fcc Ni was studied in r2SCAN meta-GGA, where its V/N equals 11 Å³ per atom. When it is measured, the volume is 10.94 Å³/atom (diffraction).
Within MACE-MPA-0+D3(BJ) (machine-learned potential), Na₄SeS (P4/mmm) is found to have a formation energy referenced to the Fm3̄m phases of Na₂S and Na₂Se of 5.265 meV/atom.
Within PBE+D3(BJ), a two-dimensional crystal of 3R-NbSe₂ (number of layers: 2) is found to have an average nearest-neighbor distance of 2.597 Å, a thickness between the outermost atoms of 9.621 Å and a mean layer spacing of 6.247 Å.
Within WC, Zr substituting for Hf in BaHfAl4 (F-43m) (1 in 4) is found to have an electronic density of states near the Fermi level (within about 0.4 eV) of 0.614 states/eV per atom.
A (010) film of HfSnO4 (about 7 Å thick ({100} on the underlying tetragonal axes)) was studied in DFT (PBEsol), where its calculated lowest direct band-gap energy E_dir equals 2.284 eV.
A (100) slab of t-ZrO₂ (8.9 Å thick) was studied in HSE06@PBE, where its ionization potential (IP) equals 6.2 eV.
The (001) surface of AlGaP2 (Pmmn) (7.2 Å film) was studied in DFT (PBEsol) (remark: doubtful), where its electronic density of states near the Fermi level (within about 0.2 eV) equals 0.266 states/eV per atom.
AlIn₂GaP₃As (Cm) was studied in PBE+rVV10L (remark: doubtful: it includes the strain energy of another functional's geometry), where its formation energy referenced to the Cm phases of In₃GaP₃As and Al₃GaP₃As equals -0.569 meV/atom.
Within r2SCAN meta-GGA, HfAl (P4/mmm) is found to have an electronic density of states near the Fermi level (within about 0.4 eV) of 0.654 states/eV per atom.
Within PET-OMat-S (machine-learned potential), a S dopant on a Se site (S_Se) in PdTeSe (P3m1) (1 of 9 replaced) is found to have a ΔE_sub of 0.2 eV.
A (001) slab of AlPO₄ (P2₁) (13.5 Å thick) was studied in DFT (PBE), where its conduction band minimum below the vacuum level equals 3.3 eV.
Within HSE06 hybrid DFT, Al₄As₃P (P4̄3m) (remark: doubtful: it includes the strain energy of another functional's geometry) is found to have a formation energy referenced to the F4̄3m phases of AlP and AlAs of 5.388 meV/atom.
A (112̄0) slab of Hg₂Zn₃S₄Se (R3m) (4.0 Å thick) was studied in PBEsol+D3, where its conduction band minimum below the vacuum level equals 3.6 eV.
Within DFT (PBEsol), the (001) surface of PdAl (P213) (7.4 Å film) is found to have an E_vac − E_F of 4.5 eV.
Within MACE-MPA-0 (machine-learned potential), CrMnB₈ (C2/m) is found to have a lowest optical phonon frequency at Γ (imaginary shown as negative) of 195.2 cm⁻¹.
A (101̄0) slab of wurtzite CdTe (P6₃mc) (4.0 Å thick) was studied in r2SCAN meta-GGA, where its ionization potential (IP) equals 5.6 eV. In experiments on CdTe (phase not stated), the ionisation energy is 5.78 eV (photothreshold).
Within DFT (PBEsol), Ga₂AlP₂As (Cm) is found to have a lattice parameter along the a axis of 12.94 Å, a b-axis length of 3.907 Å and a lattice parameter c of 5.515 Å.
Fe₃Cu (Pm3̄m) was studied in DFT (PBE), where its calculated bandgap equals 0.0 eV.
In3Sn (Fm-3m) was studied in DFT (PBE) (remark: doubtful), where its electronic density of states near the Fermi level (within about 0.4 eV) equals 0.453 states/eV per atom.
A sheet of GaSe (P-6m2) (1 layer) was studied in HSE06@PBE, where its calculated lowest direct band-gap energy E_dir equals 2.955 eV. Experimentally, bulk GaSe (2H epsilon layered hexagonal, P-6m2) has a smallest direct gap of 2.02 eV (300 K, optical absorption).
Within DFT (PBEsol), a neutral Zn vacancy (site 2 of 4) in 8H-ZnS (P63mc) (48-atom cell, S-rich) (remark: doubtful) is found to have an E_f of 2.5 eV.
In₂PSb (P4̄m2) was studied in PET-MAD-S 1.6 (machine-learned potential), where its V/N equals 30 Å³ per atom.
An Ag dopant on a Re site (Ag_Re) in TiReSi (P31m) (1 of 9 replaced) was studied in r2SCAN meta-GGA, where its electronic density of states near the Fermi level (within about 0.4 eV) equals 0.314 states/eV per atom.
Within r2SCAN meta-GGA, a neutral vacant Pt site (Vac_Pt) (4-fold site) in ScTaPt₂Ga₂ (Pmc2₁) (cell size N_atoms = 24) is found to have an electronic density of states near the Fermi level (within about 0.4 eV) of 0.524 states/eV per atom.